Calculated properties

Ga3InAs4 (Cm, #8), substitutional Si on the As site (site 1 of 8), site fraction 1/24 by DFT-PBEsol → lattice parameter a 7.057 Å, cell length b 4.075 Å, unit-cell edge length c 26.76 Å, mean dopant–neighbour distance over the 4 closest atoms 2.402 Å, volume change per atom -0.324 %
K6Cl5Br (P2/m, #10), (110)-oriented surface, film thickness 7.9 Å by PBE+D3 → valence band maximum below the vacuum level 5.18 eV
Al2LiNaSe4 (C222_1, #20), (100)-oriented surface, film thickness 9.1 Å by r2SCAN+rVV10 (remark: doubtful: it includes the strain energy of another functional's geometry) → surface energy σ 1.10 J/m2
LaGd3O6 (Pm), neutral Gd vacancy (site 2 of 3), 30-atom cell by DFT-r2SCAN → total spin magnetic moment of the cell 57 μ_B, largest local spin magnetic moment μ_spin 6.835 μ_B
lithium tantalate (LiTaO3) (C2/m, #12) by DFT-PBEsol → ΔE_f -2.72 eV atom⁻¹ [experiment: LiTaO3 (rhombohedral, R3c): formation enthalpy = -1416 kJ/mol (powder, 298 K, oxide melt solution calorimetry with thermochemical cycle)]
Na3Cl2Br (I4/mmm), (110) surface, 11.4 Å film by WC → computed lowest direct band-gap energy E_dir 4.728 eV
Zn2SeTe (P3m1), (11-20) surface, 4.1 Å film by HSE06@PBE → valence band maximum below the vacuum level 6.37 eV
TiZrHfSiO8 (I-4m2, #119) by MACE-MPA-0 (machine-learned potential) → bulk modulus B_0 199 GPa
wurtzite CuI (P63mc), Cd substituting for Cu, 1 in 18 by MACE-MPA-0 (machine-learned potential) → substitution energy -0.20 eV
NiRuGe2 (Pmn2_1, #31) by DFT-PBEsol → average volume per atom 13.9 Å³/atom
B20 manganese monosilicide by DFT-PBE → electronic density of states near the Fermi level (within about 0.2 eV) 0.624 states/eV per atom, electron spin polarization in an energy window around E_F -47.09 %, largest local spin magnetic moment μ_spin 0.996 μ_B [experiment: ordered moment = 0.4 μB (cubic B20, for Mn, 0 K)]
layered hexagonal AlN (P63/mmc), (0001) surface, 12.6 Å film by DFT-PBEsol → electron affinity (EA) 1.92 eV [experiment: AlN (wurtzite, P63mc): electron affinity = 1.9 eV (298 K)]
β-germanium nitride, neutral missing N atom (site 2 of 2), 28-atom host supercell by optB86b-vdW (remark: doubtful) → total spin magnetic moment of the cell 0.388 μ_B, largest local spin magnetic moment μ_spin 0.069 μ_B
TiGeCSi (P3m1, #156) by MACE-MPA-0 (machine-learned potential) (remark: doubtful: it relaxed to a cell whose proportions differ from the given one's by over 8%; without LO-TO splitting) → highest Γ-point phonon frequency 735 cm^-1
SnPbO2Cl2 (Pc, #7) by rev-vdW-DF2 → lattice parameter a 6.347 Å, cell length b 6.365 Å, unit-cell edge length c 6.408 Å, D_calc 5.623 g/cm3, nearest-neighbor distance averaged over all atoms 2.217 Å, β angle of the conventional unit cell 101.9 deg
indium monoselenide (InSe) (R3m, #160), two-dimensional (2D) nanosheet, N = 3 layers by DFT (LDA) → electron affinity (EA) 5.03 eV [experiment: InSe (layered, R3m): electron affinity = 4.45 eV (few layers)]
AlGaPSb (P3m1, #156), (11-20)-oriented surface, film thickness 12.3 Å by PBEsol+D3(BJ) → computed lowest direct band-gap energy E_dir 0.693 eV
AlCr2As (P2_1, #4), (100)-oriented surface, film thickness 4.7 Å by DFT-PBEsol → work function Φ 4.41 eV
Sn6Cu3AuPd2 (R3, #146) by DFT-PBEsol → electronic density of states near the Fermi level (within about 0.4 eV) 0.346 states/eV per atom
scheelite-type calcium selenate, neutral missing Ca atom, 24-atom host supercell by DFT (LDA) → computed width of the largest electronic gap close to E_F 3.312 eV, computed occupied-unoccupied gap 0.000 eV
Bi2Sb2SeTe5, two-dimensional (2D) nanosheet by DFT-PBE (remark: doubtful) → valence band maximum below the vacuum level 5.24 eV
Si2GeSn (R3m, #160) by DFT-PBE → electronic density of states near the Fermi level (within about 0.4 eV) 0.089 states/eV per atom
ilmenite-type magnesium titanate by HSE03 → computed band gap 5.03 eV [experiment: band gap = 3.7 eV (298 K)]
TaAg2SbO6 (R-3, #148) by DFT-PBE → average ε_∞ 5.868, n_avg (long-wavelength limit, mean over directions) 2.422
Bi3SbSe3Te3 (Pm, #6), two-dimensional (2D) nanosheet, N = 2 layers by DFT-HSE06 → computed band gap 0.69 eV
Al5Ga3Sb7As (P1, #1) by PET-OMat-S+D3(BJ) (machine-learned potential) → bulk modulus B_0 54 GPa
molybdenum (Mo) (Im-3m, #229), (111)-oriented surface, film thickness 3.6 Å by BLYP → computed band gap 0.00 eV [experiment: bulk Mo (Im-3m): band gap = 0 eV (a metal, no gap)]
gold monosulfide (AuS) (P6_3mc, #186), (10-10)-oriented surface, film thickness 9.9 Å by DFT-PBEsol → electronic density of states near the Fermi level (within about 0.2 eV) 0.699 states/eV per atom
CrBr2Cl, sheet by DFT-PBEsol (remark: doubtful: the cell and its end members may not have kept one structure) → mixing energy relative to isostructural CrCl3 and CrBr3 sheets 2.887 meV atom⁻¹
SnSi2Ge3 (Imm2, #44), (010)-oriented surface, 12.1-Å-thick slab passivated with hydrogen by PBE0@PBE → computed lowest direct band-gap energy E_dir 1.889 eV
SnPbSeTe (R3m, #160) by revPBE (remark: doubtful: it includes the strain energy of another functional's geometry) → ΔE_f -0.37 eV atom⁻¹
BiBr3, sheet by DFT-PBEsol → electron affinity (EA) 4.20 eV